First-principles data

Compound; Symmetry; Case; Method; Remark; Result; experiment
trigonal HfS2Se2Sn; P3m1, no. 156; N-on-S substitution (next to 3 Hf), 1 of 8 replaced; rVV10; doubtful; ΔE_sub 1.55 eV; -
WMoS4; Cm; sheet, 2 layers; PBE+D3(BJ); -; "average nearest-neighbor distance ⟨d_NN⟩ 2.403 Å; geometric thickness (center to center of the outermost atoms) 9.186 Å; avg. interlayer spacing 6.045 Å"; -
HfO2; -; (100) film, about 8 Å thick, with Se for the outermost O; HSE06@PBE; -; VBM depth below vacuum 6.08 eV; -
SiO2 (silica); -; (0001)-oriented slab, ca. 9 Å thick, outermost oxygen exchanged for selenium; PBE0@PBE; -; theoretical band gap 4.30 eV; -
hexagonal diamond tin(10-10) surface; P6_3/mmc, no. 194; H-terminated 4.0 Å slab; r2SCAN; -; VBM depth below vacuum 5.00 eV; -
TaWN2; P3m1; (11-20) surface, 9.0 Å film; PBEsol; -; average DOS within approximately ±0.2 eV of the Fermi level 0.415 states/eV per atom; -
KGaF4; I-4m2; (100) surface, 3.7 Å film; LDA; doubtful: the result may owe much to the strain of another method's geometry; theoretical direct band gap 4.417 eV; -
marshite (copper iodide); -; -; optB88-vdW; -; theoretical band gap 1.34 eV; band gap 3.1 eV (γ, direct)
cubic C3Ge5; P-43m, no. 215; -; PBE; -; "ρ 5.598 g/cm³; average nearest-neighbor distance ⟨d_NN⟩ 2.104 Å; unit-cell edge length a 4.910 Å; mean separation ⟨d⟩ between carbon and its 4 closest neighbors 2.078 Å; mean separation ⟨d⟩ between germanium and its 4 closest neighbors 2.162 Å"; -
Hf3Ru3BiP2; P-6; -; PBEsol; -; V/N 16.3 Å^3/atom; -
orthorhombic Pt3Ti; Cmmm, no. 65; Zr-on-Ti substitution, 12.5% Zr doping, -0.5% biaxial strain in the (110) plane; PBEsol; -; average DOS within approximately ±0.4 eV of the Fermi level 0.515 states/eV per atom; -
orthorhombic Al2Ga5Sb7; Imm2, no. 44; Si-on-Ga substitution (site 1 of 3), 1 of 10 replaced; PBEsol; -; theoretical energy of the lowest unoccupied state relative to the highest occupied state 0.000 eV; -
trigonal AuCuSn2(11-20) surface; P-3m1, no. 164; slab thickness = 6.5 Å; PBE; -; E_vac − E_F 4.33 eV; -
orthorhombic Mo2S3Se; Pmn2_1, no. 31; -; PBE0@PBE; -; "theoretical widest band gap in the vicinity of the Fermi level 1.918 eV; theoretical energy of the lowest unoccupied state relative to the highest occupied state 1.918 eV"; Mo2S3Se (alloy, P63/mmc): optical gap 1.79 eV (1 layer, photoluminescence)
tetragonal LuNi2B2C (lutetium nickel borocarbide); I4/mmm, no. 139; -; rev-vdW-DF2; doubtful: it includes the strain energy of another functional's geometry; formation energy per atom -0.53 eV/atom; -
cubic perovskite CaSnO3; Pm-3m; -; HSE06@PBE; -; theoretical band gap 3.06 eV; CaSnO3 (Pnma): band gap 4.4 eV (powder, diffuse reflectance)
In5AlAsNSb4; Pm; -; PET-OMAD-S (machine-learned potential); -; formation energy per atom 0.01 eV/atom; -
bcc cesium; -; -; r2SCAN; -; average DOS within approximately ±0.4 eV of the Fermi level 1.162 states/eV per atom; -
tetragonal MgGeAs2 (magnesium germanium arsenide); I-42d, no. 122; -; PBEsol; -; formation energy per atom -0.23 eV/atom; -
FeO; P42/mmc; (101) surface, 4.8 Å film; revPBE; not the ground state; E_vac − E_F 4.62 eV; FeO (NaCl type, Fm-3m): work function 3.85 eV
orthorhombic PtSn4; Ccce, no. 68; -; LDA; -; "unit-cell edge length a 6.377 Å; unit-cell edge length b 11.29 Å; lattice constant c 6.371 Å; ρ 9.703 g/cm³; average nearest-neighbor distance ⟨d_NN⟩ 2.772 Å; smallest interatomic separation 2.772 Å"; a = 6.426, b = 11.381, c = 6.397 Å (diffraction, on the paper's own axes)
orthorhombic CoFe(001) surface; Imma, no. 74; slab thickness = 4.0 Å; r2SCAN; -; "average DOS within approximately ±0.2 eV of the Fermi level 0.673 states/eV per atom; spin polarisation in the vicinity of the Fermi level -55.14 %; max. atomic spin moment m_s 2.996 μ_B"; -
orthorhombic SnO (tin monoxide); Pmn2_1, no. 31; isolated sheet, 1-layer slab; PBE+D3(BJ); -; E_vac − E_CBM 2.82 eV; SnO (P4/nmm): electron affinity 3.8 eV (printed film about 4 nm thick, UPS)
Hf2TiVO8; Cm; -; r2SCAN; -; "ρ 6.173 g/cm³; average nearest-neighbor distance ⟨d_NN⟩ 1.889 Å; unit-cell edge length a 12.63 Å; unit-cell edge length b 3.857 Å; lattice constant c 6.736 Å; conventional unit-cell parameter β 106.8 degrees"; -
cubic Mn3NZn; Pm-3m, no. 221; -; PBEsol; -; theoretical band gap 0.00 eV; -
Br2Ca2CuO2; -; neutral Ca vacancy in a sheet, cell size N_atoms = 28; PBE+D4; doubtful; average DOS within approximately ±0.4 eV of the Fermi level 0.247 states/eV per atom; -
orthorhombic BaCaO12Pb2Ti4; Amm2, no. 38; -; PBE0; -; theoretical band gap 4.56 eV; -
Pb3Se2SnTe2; -; isolated sheet; SCAN; doubtful; E_vac − E_CBM 3.29 eV; -
WSiGe; Cmmm; (010) surface, 8.0 Å film; RPBE; -; E_vac − E_F 4.27 eV; -
ZrN (zirconium nitride); -; (10-10)-oriented slab, thickness t ≈ 8 Å; LDA; -; E_vac − E_F 3.60 eV; -
tetragonal LaPd2Si2(100) surface; I4/mmm, no. 139; slab thickness = 6.5 Å; PBE; -; "average nearest-neighbor distance ⟨d_NN⟩ 2.583 Å; extent of the slab's atomic coordinates along the surface normal 4.426 Å; smallest interatomic separation 2.371 Å"; -
cubic Al4Co3Ru; Im-3m, no. 229; -; RPBE; -; V/N 12.5 Å^3/atom; -